DFT results

We ran HSEsol on francisite (BiCu3O2(SeO3)2Cl) and found that its magnetization M is 0.20 μ_B/atom.
We ran r2SCAN+D3 on hercynite (FeAl2O4) (remark: D3 may have made this false) and found that its atomic volume is 9.5 Å³ per atom. Measurements on FeAl2O4 (Fd-3m) find a volume of 9.69 Å³/atom (diffraction).